How well do first-principles methods describe Y3Au2 (P4/mbm)?

Lattice constant a. Calculations give 8.046 Å with DFT (PBEsol). Experiment gives 8.059 Å (293 K, diffraction).

Volume. Calculations give 24.36 Å³/atom with DFT (PBEsol), 25.27 Å³/atom with r2SCAN meta-GGA, 25.79 Å³/atom with MACE-MPA-0 (machine-learned potential), 23.46 Å³/atom with DFT-LDA and 25.53 Å³/atom with DFT (PBE). Measurements give 25.38 Å³/atom (293 K, diffraction).

Lattice constant c. Calculations give 3.752 Å with DFT (PBEsol). In the lab it is 3.907 Å (293 K, diffraction).